DFT results

DFT (r2SCAN) run on caesium peroxide (Cmce) (remark: without LO-TO splitting) finished: highest phonon wavenumber at q = 0 (without LO–TO splitting) = 825 1/cm [measured: CsO (Immm): highest zone-centre phonon 742.5 cm⁻¹ (powder, Raman)]
hybrid DFT (HSE06) run on AuInPd₂ (Pmm2) (remark: without LO-TO splitting) finished: highest phonon wavenumber at q = 0 (without LO–TO splitting) = 175 1/cm
PET-OMat-S (machine-learned potential) run on In₄GaP₄As (I4̄m2), at 2 GPa (remark: without LO-TO splitting) finished: highest phonon wavenumber at q = 0 (without LO–TO splitting) = 336 1/cm
GFN1-xTB (tight binding) run on V₄MoC₄ (I4/m) (remark: without LO-TO splitting) finished: highest phonon wavenumber at q = 0 (without LO–TO splitting) = 604 1/cm
hybrid DFT (HSE06) run on Tl₂CdZnF₆ (Fm3̄m) (remark: without LO-TO splitting) finished: highest phonon wavenumber at q = 0 (without LO–TO splitting) = 481 1/cm
DFT (PBEsol) run on In₄GaAs₂Sb₃ (R3m) (remark: without LO-TO splitting) finished: highest phonon wavenumber at q = 0 (without LO–TO splitting) = 208 1/cm
DFT (PBEsol) run on alpha-quartz silicon dioxide, -1% biaxial strain in the (0001) plane (remark: without LO-TO splitting) finished: highest phonon wavenumber at q = 0 (without LO–TO splitting) = 1132 1/cm [measured: unstrained SiO2 (P3221): highest zone-centre phonon 1157 cm⁻¹ (1.5 K, infrared reflectivity fit)]
r²SCAN+D3(BJ) run on carbon oxysulfide (R3m), at 4.5 GPa (remark: without LO-TO splitting) finished: highest phonon wavenumber at q = 0 (without LO–TO splitting) = 2048 1/cm [measured: COS (R3m): highest zone-centre phonon 2004 cm⁻¹ (film, 65 K, infrared transmission at normal incidence)]
PET-OMat-S (machine-learned potential) run on Hf2Sn (Cmmm), +1% biaxial strain in the (100) plane (remark: without LO-TO splitting) finished: highest phonon wavenumber at q = 0 (without LO–TO splitting) = 166 1/cm
hybrid DFT (HSE06) run on Sc₂AuIn (P4/mmm) (remark: without LO-TO splitting) finished: highest phonon wavenumber at q = 0 (without LO–TO splitting) = 234 1/cm
DFT (PBEsol) run on NaInTe₂ (I4̄2d) (remark: without LO-TO splitting) finished: highest phonon wavenumber at q = 0 (without LO–TO splitting) = 172 1/cm
PET-OMat-S+D3(BJ) (machine-learned potential) run on hcp Ar (P63/mmc), at 4 GPa (remark: without LO-TO splitting) finished: highest phonon wavenumber at q = 0 (without LO–TO splitting) = 155 1/cm